With DFT-LDA, we obtain for a neutral interstitial C atom (C_i) in AlGaZnSc (Pmmm) (32 atoms per supercell) a N(E) within ~0.4 eV of EF of 0.318 states/eV per atom.

With DFT (r2SCAN), we obtain for Fe4Sr4O11 (Cmmm) (remark: not the ground state) a N(E) within ~0.4 eV of EF of 0.185 states/eV per atom, a spin polarization near EF of -41.30 % and a largest atomic spin magnetic moment of 3.743 Bohr magnetons. Experiment gives it an ordered moment of 3.55 μB (for Fe, the largest, as the other Fe site stays paramagnetic).

With DFT (r2SCAN), we obtain for AlCu6Ge (P4/mmm) a N(E) within ~0.4 eV of EF of 0.287 states/eV per atom and a mixing enthalpy with respect to Pm-3m Cu3Ge and Pm-3m Cu3Al of 5.735 meV atom⁻¹.

Calculations on Nb3Ta3Hf2C8 (C2/m) with hybrid DFT (HSE06) yield a N(E) within ~0.4 eV of EF of 0.259 states/eV per atom.

With DFT (PBEsol), we obtain for a neutral N-on-C antisite defect (NC) in CuZr4C2N (R-3m) (32 atoms per supercell) (remark: doubtful: the cells may differ in a second way, such as a distortion that only some of them made, so their differences needn't come from the stated change) a N(E) within ~0.4 eV of EF of 0.489 states/eV per atom.

With WC, we obtain for a neutral Ni-on-Ru antisite in RuPt2NiAl4 (I4/mmm) (32-atom cell) a N(E) within ~0.4 eV of EF of 0.388 states/eV per atom.

With rev-vdW-DF2, we obtain for TaPtSSe3 (P3m1) a N(E) within ~0.4 eV of EF of 0.343 states/eV per atom.

Calculations on Y2MgCaO8 (Cm) with TASK (remark: doubtful: the average over energy may be far from the value at the Fermi level itself, and can even change the other way) yield a N(E) within ~0.4 eV of EF of 0.787 states/eV per atom.

Calculations on Cu2PtFe (I-4m2) with DFT (PBEsol) yield a N(E) within ~0.4 eV of EF of 0.707 states/eV per atom, a spin polarization near EF of -56.76 % and a largest atomic spin magnetic moment of 2.949 Bohr magnetons.

With DFT (r2SCAN), we obtain for Ir3Ti4 (P63/m) a N(E) within ~0.4 eV of EF of 0.599 states/eV per atom.

With rVV10, we obtain for a neutral vacant Se site (VSe) in SnTiSe2Te2 (P2/m) (24 atoms per supercell) a N(E) within ~0.4 eV of EF of 0.471 states/eV per atom.

Calculations on ScPtAl (Pnma) with AM05 yield a N(E) within ~0.4 eV of EF of 0.526 states/eV per atom.